Simulation summary

When AcAuTeO6 (P312) is calculated with SevenNet-l3i5 (machine-learned potential), the volume is 15.5 Å³ per atom.
We ran r2SCAN meta-GGA on B11 TiAu ((001) plane strained biaxially by -2%) and found that its volume is 16.6 Å³ per atom. Measurements on unstrained TiAu (Pm-3m) find a volume of 17.23 Å³/atom (diffraction).
When TaPt$_2$Ni (Pmmn, #59) is calculated with EAM (force field), the volume is 14.6 Å³ per atom.
When Ta$_2$Ag$_9$Ni (I4/mmm, #139) (ordered I4/mmm structure with 67% unlike-atom pairs) is calculated with DFT (PBEsol), the volume is 16.5 Å³ per atom.
We ran EAM (force field) on Fe5Co2 (C2/m) (+1.5% uniaxial strain along [010]) and found that its volume is 11.5 Å³ per atom.
When Cd$_8$SSe$_2$Te$_5$ (Pmm2, #25) is calculated with r2SCAN meta-GGA, the volume is 32.3 Å³ per atom.
When Rb2PbSe2O8 (R-3m) is calculated with HSE06 hybrid DFT, the volume is 16.7 Å³ per atom.
We ran PET-MAD-S 1.6 (machine-learned potential) on AgCu$_3$ (P4/nmm, #129) and found that its volume is 12.9 Å³ per atom.